With r²SCAN+D3(BJ), we obtain for Na4H2O2BrCl in Pm a cell volume per atom of 15 A^3/atom.
Calculations on Mg2NaCsAs2 in P4mm (cell parameters taken from CsNaMg2P2) with M05-2X yield a calculated direct gap Eg,dir of 3.587 eV.
With MACE-MPA-0 (machine-learned potential), we obtain for AcBaO2Br in I4mm a cell volume per atom of 27 A^3/atom.
Calculations on Li6As2O6SeS in R3 with PBEsol yield a formation enthalpy of -1.2 eV per atom.
Calculations on AuAgO2 in Pmmm (cell parameters taken from AgCuO2) with r2SCAN yield a calculated energy gap of 0.0 eV.
Calculations on Ba4SeS2Te in Pmmm (ε = +1.5% along [001], all other strain components zero) with HSE06 yield a calculated energy gap of 2.7 eV.
Calculations on ordered Hf0.5Ti0.5Li in P4mm with WC yield a calculated energy gap of 0.0 eV.
Calculations on SnHfS4 in P-3m1 (+1% equibiaxial strain in (0001)) with PBEsol on HSE06 bands + spin-orbit coupling yield a spherically averaged electron mobility μn (300 K) of 52.38 cm² V⁻¹ s⁻¹, a mean μe in the strained plane at 300 K of 61.55 cm² V⁻¹ s⁻¹, a μe at 300 K (⊥ strained plane) of 34.04 cm² V⁻¹ s⁻¹, an orientation-averaged mobility of holes at 300 K of 14.77 cm² V⁻¹ s⁻¹ and a mean μp within the strained plane at T = 300 K of 6.278 cm² V⁻¹ s⁻¹.
When unstrained Ni3Sn (Fm-3m) is measured, the volume is 13.37 Å³/atom (diffraction). Calculations on Ni3Sn in I4/mmm (-1% biaxial strain in the (110) plane) with PBEsol yield a cell volume per atom of 12 A^3/atom.
With HSE06, we obtain for InAlTe3 in Cc a cell volume per atom of 35 A^3/atom.
With r²SCAN+rVV10, we obtain for Pb2SrF6 in Immm a CBM effective mass of 0.76 m₀.
With PBEsol, we obtain for Mg2Hg2Sr3P4 in P-3m1 a density of states within about 0.4 eV of the Fermi energy of 0.334 states/eV per atom, a modulus of rigidity (Hill average) of 32.20 GPa, a Young's modulus (Voigt–Reuss–Hill average) of 80.49 GPa, an elastic modulus C11 of 110.3 GPa, an elastic modulus C12 of 37.34 GPa and an elastic modulus C13 of 30.10 GPa.
Calculations on Ga2CaSi2 in P6_3/mmc with PBEsol yield an ab-plane electron-phonon resistivity at 300 K of 36.61 μΩ cm, a c-axis electron-phonon resistivity at 300 K of 44.12 μΩ cm, a dimensionless electron–phonon coupling λel-ph of 0.860 and an average distance an electron travels between collisions at 300 K of 4.742 nm.
Calculations on InCd2KSe4 in I-42m with HSE06 (remark: doubtful: it relaxed to a cell whose proportions differ from the given one's by over 8%) yield a calculated energy gap of 1.7 eV.
Calculations on ordered Ga0.5Al0.5P in P2_1/m with PET-MAD-S 1.6+D3(BJ) (machine-learned potential) yield a formation enthalpy of -0.4 eV per atom.
Calculations on Cu3Si in P6_3/mmc with LDA yield a cell volume per atom of 11 A^3/atom.